DFT results

Cu$_2$O (Pn$\bar{3}$m, #224); DFT (PBEsol); Poisson's ratio (Hill average) 0.478; longitudinal speed of sound in a polycrystal 4.683 km/s; transverse speed of sound in a polycrystal 0.951 km/s; elastic Debye temperature 138.9 K; vs lab value: Poisson's ratio = 0.453 (Cu2O type, 293 K, Hill average from single-crystal elastic constants, ultrasonic pulse), longitudinal speed of sound = 4.5 km/s (single crystal), Debye temperature = 188 K (cuprite, 298 K)
Cs$_2$TiF$_6$ (P$\bar{3}$m1, #164); hybrid DFT (HSE06); calculated band gap 7.2 eV
Cd5STe4 (I4/mmm), at 1.5 GPa; PET-MAD-S 1.6 (machine-learned potential); volume 26 Å³ per atom
MgSn$_2$ZnO$_4$ (P4/nmm, #129), under 4 GPa; PBE+D3(BJ); volume 14 Å³ per atom
BeSO4 (I-4); HSE06+D3(BJ); calculated band gap 9.0 eV
In3Al2As5 (Cm), +1.5% biaxial strain in the (001) plane; DFT (PBEsol); volume 26 Å³ per atom
NaAgLi$_2$H$_8$N$_4$ (C2, #5); DFT (PBEsol); lattice constant a 7.739 Å; lattice constant b 10.19 Å; lattice constant c 5.363 Å; density 2.258 g/cm³; mean distance to the nearest neighbour 1.308 Å; β of the conventional cell 133.4 °
Hf$_2$ZrS$_6$ (C2/m, #12); PET-OMat-S+D3(BJ) (machine-learned potential) (remark: without LO-TO splitting); highest zone-center phonon 336 cm⁻¹
CdTeMoO6 (P-421m); r2SCAN+rVV10 (remark: without LO-TO splitting); highest zone-center phonon 967 cm⁻¹
PbSiAs$_2$ (R3m, #160), (0001) plane strained biaxially by +1.5%, remaining dimensions unchanged; PBE+D3(BJ); mean distance to the nearest neighbour 2.463 Å; shortest distance from As to its first shell of neighbours 2.314 Å; longest distance from As to its first shell of neighbours 2.488 Å
rock-salt MgSe (Fm-3m); DFT (PBEsol); bulk modulus 65 GPa; vs lab value: bulk modulus = 62.8 GPa (powder, energy-dispersive X-ray diffraction under pressure)
FeZnO$_2$ (P$\bar{6}$m2, #187); vdW-DF-cx (remark: not the ground state; without LO-TO splitting); highest zone-center phonon 446 cm⁻¹
MgCoBO4 (Ccc2); DFT (r2SCAN); magnetic moment 0.0 μB per atom
BTaC$_2$ (R3m, #160); DFT (PBE) (remark: without LO-TO splitting); highest zone-center phonon 796 cm⁻¹
MgLaYO4 (I4mm), on the lattice of MgLaScO4; DFT (PBEsol); mean distance to the nearest neighbour 2.034 Å; mean distance from the Y site to its first shell of neighbours 2.162 Å
NiSc (Pm-3m), on the lattice of NiTi; DFT (r2SCAN); mean distance to the nearest neighbour 2.590 Å; mean distance from the Sc site to its 8 nearest neighbours 2.590 Å
HgZnS2 (Cm), -0.8% biaxial strain in the (001) plane; HSE06@PBE; calculated smallest direct gap 1.457 eV
Ba$_2$TiTaO$_6$ (P4/mmm, #123), (100) in-plane biaxial strain of +2%; DFT-LDA; density of states within about 0.2 eV of the Fermi level 0.249 states/eV per atom
Li$_2$TaNbN$_2$Cl$_2$ (P$\bar{6}$m2, #187); DFT-LDA; calculated band gap 0.0 eV
FeNiSbBr (P3m1, #156); DFT (PBEsol); density 7.560 g/cm³; mean distance to the nearest neighbour 2.562 Å; lattice constant a 3.863 Å; lattice constant c 5.374 Å; mean distance from the Sb site to its 6 nearest neighbours 2.577 Å
ThSi (Pnma); MACE-MPA-0 (machine-learned potential); volume 24 Å³ per atom; vs lab value: volume = 24.08 Å³/atom (diffraction)
HfZrO4 (P-421m); SevenNet-0 (machine-learned potential); formation energy -3.5 eV per atom
BaSr$_2$Sn$_3$O$_9$ (P4/mmm, #123), (001) in-plane biaxial strain of +3%; DFT (PBEsol); electron effective mass 0.15 electron masses
Be$_2$InN$_2$Cl (P$\bar{6}$m2, #187); DFT (r2SCAN); calculated smallest direct gap 1.199 eV